At the SevenNet-0 (machine-learned potential) level, Sr2Li3AgAl2Se8 (space group P2) (remark: doubtful) shows an atomic volume of 25 Å3/atom.
According to r2SCAN meta-GGA, Fe2Si8As3P5 (space group No. 1) has an atomic volume of 17 Å3/atom.
At the r2SCAN+SOC level, NbPtGe (space group No. 62) shows an atomic volume of 16 Å3/atom.
According to PET-MAD-S 1.6 (machine-learned potential), MgScS2 (space group R-3m) has an atomic volume of 18 Å3/atom.
According to DFT (PBEsol), Rb2CaZn2Se4 (space group C2/m) has an atomic volume of 27 Å3/atom.
According to r2SCAN meta-GGA, BaMgS2 (space group No. 59) has an atomic volume of 26 Å3/atom.
At the DFT (PBEsol) level, InGa5Sb3BiAs2 (space group No. 6) shows an atomic volume of 28 Å3/atom.
According to r2SCAN meta-GGA, ZrMn6AlIn5 (space group No. 187) has an atomic volume of 19 Å3/atom.
At the HSE06 hybrid DFT level, antifluorite K2Po shows an atomic volume of 49 Å3/atom.
According to OFR2, Au2Ga2Sn (space group No. 194) has an atomic volume of 20 Å3/atom.
According to PET-OMat-S (machine-learned potential), Ru4IrRh3Co2 (space group No. 5) has an atomic volume of 13 Å3/atom.
At the DFT (PBEsol) level, La2Zn2SiGe (space group No. 20) shows an atomic volume of 22 Å3/atom.
According to r2SCAN+rVV10, TaMoS2Se2 (space group No. 26) has an atomic volume of 20 Å3/atom.
According to r2SCAN meta-GGA, RbKAuBr4 (space group Pmmm) has an atomic volume of 36 Å3/atom.
At the r2SCAN meta-GGA level, InPd4Bi2Sb (space group Imm2) shows an atomic volume of 21 Å3/atom.
At the DFT (PBEsol) level, Hf3ZrCo4Zn2 (space group No. 5) (remark: doubtful: it relaxed to a cell whose proportions differ from the given one's by over 8%) shows an atomic volume of 15 Å3/atom.
According to DFT (PBEsol), Nb3CrC4 (space group No. 221) has an atomic volume of 11 Å3/atom.
At the MACE-MPA-0+D3(BJ) (machine-learned potential) level, Mg2SiO4 (space group No. 70) shows an atomic volume of 11 Å3/atom. Experimentally, Mg2SiO4 (Pnma) has a volume of 10.37 Å³/atom (diffraction).
At the DFT (PBEsol) level, SrCaMg4As2P2 (space group No. 65) shows an atomic volume of 22 Å3/atom.
According to HSE06 hybrid DFT, Zn8SeTe7 (space group No. 25) has an atomic volume of 28 Å3/atom.
According to r2SCAN meta-GGA, Ta5Mn4Rh (space group No. 123) has an atomic volume of 14 Å3/atom.
According to PET-OMAD-S+D3(BJ) (machine-learned potential), Ga2S3 (space group No. 36) has an atomic volume of 19 Å3/atom. Measurements on Ga2S3 (Cc) find a volume of 21.34 Å³/atom (294 K, diffraction).
According to DFT (PBEsol), InFe2Co9N3 (space group No. 164) has an atomic volume of 10 Å3/atom.
At the DFT (PBEsol) level, Ni5Ge (space group No. 67) shows an atomic volume of 11 Å3/atom.
According to HSE06 hybrid DFT, Nb4Ir5 (space group No. 139) has an atomic volume of 16 Å3/atom.
At the SCAN level, CsRbMgCdSb2 (space group No. 25) shows an atomic volume of 35 Å3/atom.
At the r2SCAN meta-GGA level, B2 PtAl (space group Pm-3m) shows an atomic volume of 14 Å3/atom.
At the r2SCAN+D4 level, La4Ag2O (space group No. 139) shows an atomic volume of 27 Å3/atom.
According to PET-OMAD-S (machine-learned potential), Rb2AgPS4 (space group No. 2) has an atomic volume of 27 Å3/atom.
At the r2SCAN meta-GGA level, Hg2Zn3Se2STe2 (space group No. 8) shows an atomic volume of 27 Å3/atom.
At the PET-MAD-S 1.6 (machine-learned potential) level, Au5Ga2SnPb (space group No. 8) shows an atomic volume of 21 Å3/atom.
At the PET-OMAD-S (machine-learned potential) level, BaSr2In3Sn3H3 (space group No. 146) shows an atomic volume of 24 Å3/atom.